Simulation summary

Formula  Symmetry  System  Theory  Remark  Result  experiment
tetragonal CdLi₂SiTe₄  I4̄2m, no. 121  -  HSE06  -  calculated band gap 2.1 eV  -
monoclinic Ga₂As₂Se₃Te₃  P2/m, no. 10  -  rVV10  -  formation energy -0.1 eV per atom  -
orthorhombic inverse perovskite Sr₃SiO  -  -  PBEsol  -  volume 25 Å³ per atom  volume 25.54 Å³/atom (diffraction)
monoclinic AuSn₄P₂  C2/m, no. 12  -  r2SCAN+SOC  -  density of states within about 0.2 eV of the Fermi level 0.292 states/eV per atom  -
orthorhombic Co₂Ni₃Si₁₀  Immm, no. 71  biaxial ε∥ = -1.2%, (001) plane  PBEsol  -  density of states within about 0.4 eV of the Fermi level 0.171 states/eV per atom; energy relative to the unstrained cell 4.220 meV/atom; mean in-plane stress, positive in tension -4.377 GPa  -
MoMnIrGe  F-43m  -  rev-vdW-DF2  doubtful  volume 14 Å³ per atom  -
MnPt2  I41/amd  -  MACE-MPA-0 (machine-learned potential)  -  shear modulus (Hill average) 74.39 GPa; Young's modulus (Hill average) 197.7 GPa; Poisson's ratio (Hill average) 0.329; longitudinal speed of sound in a polycrystal 4.259 km/s; transverse speed of sound in a polycrystal 2.150 km/s; elastic Debye temperature 289.0 K  -
Ca2MnSbO6  C2/m  -  vdW-DF-cx+U  not the ground state  net magnetic moment 0.4 μB per atom  -